DFT results

We ran PET-OMAD-S (machine-learned potential) on Cd6Be2Se5Te3 (space group P3m1, no. 156) and found that its volume per atom is 27.4 Å3/atom.
When GdOH (space group R-3m, no. 166) is calculated with DFT-r2SCAN, the volume per atom is 13.3 Å3/atom.
When tungsten(IV) oxide (WO2) (space group Pbca, no. 61) is calculated with PET-OMAD-S (machine-learned potential), the volume per atom is 11.0 Å3/atom. In the lab, WO2 (P21/c) shows a volume of 11.09 Å³/atom (diffraction).
We ran DFT-PBEsol on Mn3B4 (space group Immm, no. 71) (P = 16 GPa) and found that its volume per atom is 7.3 Å3/atom. As measured, Mn3B4 (Immm) at ambient pressure has a volume of 8.24 Å³/atom (diffraction).
When Ru2CoAl (space group P4/mmm, no. 123) is calculated with DFT (LDA), the volume per atom is 12.2 Å3/atom.
We ran DFT-HSE06 on RbBaCl3 (space group P4/mbm) and found that its volume per atom is 39.3 Å3/atom.
When Mg4SiGeO8 (space group F-43m, no. 216) ((001) plane strained biaxially by -1.5%) is calculated with rigid-ion Morse (force field), the volume per atom is 9.9 Å3/atom.
We ran DFT-r2SCAN on YbIrIn5 (space group P4/mmm, no. 123) and found that its volume per atom is 22.8 Å3/atom. When it is measured, the volume is 22.57 Å³/atom (diffraction).
We ran r2SCAN+rVV10 on MoPt3S8 (space group C2/m, no. 12) (remark: not the ground state) and found that its volume per atom is 19.0 Å3/atom.
When Ba2MgB2O6 (space group R-3m, no. 166) is calculated with DFT-PBEsol, the volume per atom is 12.2 Å3/atom. When it is measured, the volume is 12.38 Å³/atom (diffraction).
We ran DFT-PBEsol on Cd2SnPbPAs3 (space group P1, no. 1) ((001) plane strained biaxially by +2%) and found that its volume per atom is 28.4 Å3/atom.
We ran PET-OMat-S+D3(BJ) (machine-learned potential) on In2Ga3As5 (space group Imm2, no. 44) and found that its volume per atom is 25.1 Å3/atom.